First-principles data

rhombohedral ordered PbHf$_{0.5}$Zr$_{0.5}$O$_3$ (R3m) | MACE-MPA-0 (machine-learned potential) (remark: without LO-TO splitting) | top optical phonon: 755 cm-1
WMoO6 (Cmm2) | SevenNet-l3i5 (machine-learned potential) (remark: without LO-TO splitting) | top optical phonon: 965 cm-1
rhombohedral ordered ScIn$_{0.5}$Ga$_{0.5}$Se$_3$ (R3) | vdW-DF-cx (remark: without LO-TO splitting) | top optical phonon: 248 cm-1
trigonal ordered Cd$_{0.5}$Zn$_{0.5}$Te (P3m1), (0001) biaxial strain, ε = -2.4% | PBEsol+U (remark: without LO-TO splitting) | top optical phonon: 181 cm-1
trigonal ordered Ge$_{0.625}$Si$_{0.375}$ (P3m1), at 4 GPa | PBE (remark: without LO-TO splitting) | top optical phonon: 484 cm-1
rhombohedral ZnHfO$_3$ (R3c) | PBEsol (remark: without LO-TO splitting) | top optical phonon: 757 cm-1
PtO$_2$, sheet, both in-plane lattice constants changed by +0.8% | MACE-MPA-0+D3(BJ) (machine-learned potential) (remark: without LO-TO splitting) | top optical phonon: 510 cm-1
ZrO2 (Pca21), +0.8% uniaxial strain along [001] | PBE (remark: without LO-TO splitting) | top optical phonon: 697 cm-1; vs lab value: unstrained ZrO2 (monoclinic, P21/c): highest zone-centre phonon 753 cm⁻¹ (powder, Raman spectroscopy)
Mg4PbSiO8 (F-43m) | MACE-MPA-0 (machine-learned potential) (remark: without LO-TO splitting) | top optical phonon: 714 cm-1
hexagonal AlBNP (P$\bar{6}$m2), [1$\bar{1}$00], [11$\bar{2}$0] shear strain component = +3% | PBE+D3(BJ) (remark: without LO-TO splitting) | top optical phonon: 1027 cm-1
rhombohedral PbGePAs (R3m) | LDA (remark: without LO-TO splitting) | top optical phonon: 413 cm-1
tetragonal Na$_4$BaS$_2$Br$_2$ (P4/mmm) | PBEsol (remark: without LO-TO splitting) | top optical phonon: 306 cm-1
AgCo (Pmmn), on the lattice of AgAl | PBE (remark: without LO-TO splitting) | top optical phonon: 203 cm-1
orthorhombic ThVB$_4$ (Cmmm) | SevenNet-0 (machine-learned potential) (remark: without LO-TO splitting) | top optical phonon: 829 cm-1
orthorhombic Y$_2$NBr$_3$ (Ibam) | SevenNet-l3i5 (machine-learned potential) (remark: without LO-TO splitting) | top optical phonon: 583 cm-1
ZrN (P63/mmc), +0.5% uniaxial strain along [0001] | SevenNet-l3i5 (machine-learned potential) (remark: without LO-TO splitting) | top optical phonon: 731 cm-1